DFT results

We ran optB86b-vdW on Pb<sub>2</sub>Ge<sub>3</sub> (space group #160) and found that its calculated band gap is 0.00 eV.
We ran DD-RSH-CAM on KZrSbO5 (space group C2/c) (on the lattice of KZrPO5) and found that its calculated band gap is 5.59 eV.
We ran RS-DDH on Zn<sub>2</sub>TiO<sub>4</sub> (space group #227) and found that its calculated band gap is 5.58 eV. In the lab, it shows an optical gap of 3.44 eV (cubic inverse spinel, direct Tauc plot, phase assigned within multiphase powder, diffuse reflectance Tauc plot).
We ran HSE06 on Li<sub>2</sub>CdPbO<sub>4</sub> (space group #121) and found that its calculated band gap is 2.20 eV.
We ran r²SCAN on TaCr<sub>2</sub> (space group #227) (+1% uniaxial strain along [111]) and found that its calculated band gap is 0.00 eV.
We ran r²SCAN on InNi<sub>2</sub>Sn (space group #123) and found that its calculated band gap is 0.00 eV.
We ran HSE06 on HfTi<sub>2</sub>Cu<sub>2</sub>NiAl<sub>3</sub> (space group #38) and found that its calculated band gap is 0.00 eV.
We ran LDA on Ti<sub>2</sub>Sn<sub>3</sub>S<sub>7</sub>Se<sub>3</sub> (space group #156) (remark: doubtful: the gap is so narrow that the bands may be crossed or inverted) and found that its calculated band gap is 0.05 eV.
When Hf3NbC2N2 (space group P-6m2) (on the lattice of Hf3ZrC2N2) is calculated with r2SCAN+rVV10, the calculated band gap is 0.00 eV.
When BaPdO<sub>3</sub> (space group #186) is calculated with HSE06, the calculated band gap is 3.37 eV.
When A-type Y<sub>2</sub>O<sub>3</sub> (space group #164) is calculated with BEEF-vdW, the calculated band gap is 4.23 eV. Experiment gives Y2O3 (Ia-3) a band gap of 5.6 eV (approximate value).
When Ba<sub>2</sub>BiSbO<sub>5</sub> (space group #4) is calculated with LDA, the calculated band gap is 1.70 eV.
When scheelite-type BaMoO<sub>4</sub> is calculated with HSE06, the calculated band gap is 5.71 eV. Experimentally, it has an optical gap of 4.3 eV (scheelite, powder, solid-state synthesis at 900 C, crystallite size 154 nm, UV-Vis absorption).
When BaS2O6 (space group R3) (on the lattice of CaS2O6) is calculated with DD-r2SCANH+SOC, the calculated band gap is 9.77 eV.
When Ta<sub>3</sub>NbCr<sub>8</sub> (space group #115) is calculated with AM05, the calculated band gap is 0.00 eV.
We ran AK13 on Y3In3Bi2O14 (space group C2) and found that its calculated band gap is 1.76 eV.
We ran HSE06 on In<sub>2</sub>GaAlSb<sub>4</sub> (space group #115) and found that its calculated band gap is 0.77 eV.
We ran LDA on In<sub>2</sub>TeS (space group #31) (+2% uniaxial strain along [001], other dimensions held) and found that its calculated band gap is 0.95 eV.
We ran HISS on NiAs-type SnCu (space group P63/mmc) (+1% biaxial strain in the (0001) plane) and found that its calculated band gap is 0.00 eV.
When Lu<sub>3</sub>S<sub>4</sub> (space group #12) is calculated with HSE12s, the calculated band gap is 0.00 eV.
We ran HSE06 on AgAlSe<sub>2</sub> (space group #166) (on the lattice of AgAlS2) and found that its calculated band gap is 1.54 eV. Measurements on unstrained AgAlSe2 (I-42d) find a band gap of 2.55 eV.
We ran HSEsol+SOC on Zn<sub>6</sub>S<sub>3</sub>Se<sub>2</sub>Te (space group #156) (+1.5% biaxial strain in the (0001) plane) and found that its calculated band gap is 0.98 eV.
We ran GGA-PBEsol on NiSbO<sub>2</sub> (space group #20) and found that its calculated band gap is 0.00 eV.
When NaBaCaAgBr<sub>6</sub> (space group #146) is calculated with HSE06, the calculated band gap is 4.47 eV.